DFT results

Al$_2$GaSb$_3$ in I-4m2, No. 119; PBE; volume 30.2 Å³ per atom
SnGeSi4 in I-4m2, 1 + 1 superlattice; PET-OMat-S (machine-learned potential); volume 23.2 Å³ per atom
NaLaTiSnO$_6$ in P4mm, No. 99, 1 + 1 superlattice; SevenNet-l3i5 (machine-learned potential); volume 12.8 Å³ per atom
Ga$_3$SbPAs in Pmm2, No. 25, 1 + 1 superlattice; PBE; volume 25.2 Å³ per atom
MoWO6 in Fm-3m, 1 + 1 superlattice; revPBE; volume 14.1 Å³ per atom
SnMoNi$_6$ in Pmm2, No. 25, 1 + 1 superlattice; PBEsol; volume 11.9 Å³ per atom
Hf$_4$CN$_3$ in C2/m, No. 12; optB86b-vdW; volume 11.7 Å³ per atom
RbNbO3 in P4mm; MACE-MPA-0 (machine-learned potential); volume 18.0 Å³ per atom [experiment: RbNbO3 (P-1): volume 17.24 Å³/atom (diffraction)]
LaYCF in R-3m, 4 + 4 superlattice; PBEsol; volume 17.3 Å³ per atom
InAlO$_3$ in P6$_3$/mmc, No. 194; PBEsol; volume 10.9 Å³ per atom
ZrSnSe$_4$ in Cmmm, No. 65; PBEsol; volume 26.4 Å³ per atom
TiAlW$_4$ in Cmmm, No. 65, 1 + 1 superlattice; EAM (force field); volume 16.6 Å³ per atom